Computed values

Experiment gives Zr0.5Ti0.5O2 (zirconium titanate, Zr/Ti disordered, Pbcn) at ambient pressure a highest zone-centre phonon of 790 cm⁻¹ (powder, Raman spectroscopy). Calculations on ordered Zr0.5Ti0.5O2 (P-4m2) (pressurized to 5 GPa) with DFT (PBEsol) (remark: without LO-TO splitting) yield an ω_max(Γ) of 692 cm⁻¹.
Measurements on PbBr2 (Pnma) find an optical gap of 3.93 eV (8 K, two-photon excitation spectroscopy). With HSE06@PBE, we obtain for PbBr2 (P4_2/mnm) a calculated lowest direct bandgap of 3.378 eV.